Computed values

We ran hybrid DFT (HSE06) on alpha-ZnP2 and found that its calculated band gap is 2.15 eV. In the lab, ZnP2 (P43212) shows a band gap of 2.1 eV (single crystal, indirect gap).

When TaMoIrPt (Pmmm) is calculated with DFT (r2SCAN), the volume is 15.4 Å³/atom.